Calculated properties

TaNbN₂ (space group P-6, #174) by PET-MAD-S 1.6 (machine-learned potential) => elastic modulus C44 187.8 GPa
PtNiSi (space group F-43m, #216) by DFT-LDA => formation energy per atom -0.23 eV/atom
TiO2 (space group P42/mnm), on the lattice of SnO2 by rigid-ion Morse (force field) => lowest zone-centre optic mode frequency (negative when imaginary) 157.9 1/cm
Ni₄SiGe₃ (space group Pm, #6), -0.75% biaxial strain in the (010) plane by DFT (PBEsol) => a 5.240 Å, lattice constant b 3.439 Å, c 5.652 Å, volumetric mass density 7.837 g/cm^3, average nearest-neighbor distance 2.305 Å, shortest Si nearest-neighbour distance 2.256 Å
1T-PtSe₂, -1.2% uniaxial strain along [1-100] by r2SCAN+D3(BJ)-ATM (remark: doubtful: it relaxed to a cell whose proportions differ from the given one's by over 8%) => energy relative to the unstrained structure 1.109 meV/atom, uniaxial stress (tension positive) -1.435 GPa
Si by PBEsol+SOC => calculated band-gap energy 0.49 eV [expt.: band gap = 1.12 eV (diamond cubic, 300 K, absorptance spectroscopy with Tauc analysis)]
MoNb₄N₅ (space group Immm, #71) by DFT (PBEsol) => formation energy per atom -1.03 eV/atom
W₂GeSi₃ (space group Amm2, #38) by DFT (PBE) => a 4.607 Å, lattice constant b 4.611 Å, c 7.971 Å, volumetric mass density 10.29 g/cm^3, average nearest-neighbor distance 2.627 Å, shortest W nearest-neighbour distance 2.628 Å
GaAl2PAs2 (space group P3m1) by HSE06 hybrid DFT => calculated band-gap energy 1.97 eV
alpha-quartz SiO₂ (space group P3₂21, #154), -1% biaxial strain in the (0001) plane by PET-OMAD-S+D3(BJ) (machine-learned potential) => lowest zone-centre optic mode frequency (negative when imaginary) 132.0 1/cm
Tl₃SbTe₃ (space group R3m, #160) by GW (G0W0 from PBEsol) => calculated band-gap energy 0.51 eV
Hf5CuSn3 (space group P63/mcm), +2% biaxial strain in the (0001) plane by DFT (PBEsol) => N(E) within ~0.4 eV of EF 0.719 states/eV per atom, energy relative to the unstrained structure 13.91 meV/atom, mean biaxial stress (tension positive) 5.337 GPa